- CsNa2LaCl6 [R3]: HSE mean atomic volume 31.7 A^3/atom
- orthorhombic Ag2GeS3 [Cmc2_1, orthorhombic]: HSE calculated lowest direct bandgap 1.854 eV; vs expt.: smallest direct gap 2.13 eV (powder, UV-vis diffuse reflectance)
- tetragonal Mg2PtRhCu4 intermetallic [I4/mmm, tetragonal]: vdW-DF-cx mean atomic volume 13.4 A^3/atom
- orthorhombic Al2STe2 [Imm2, orthorhombic]: r²SCAN direction-averaged hole mass m_h (harmonic mean) 0.624 mₑ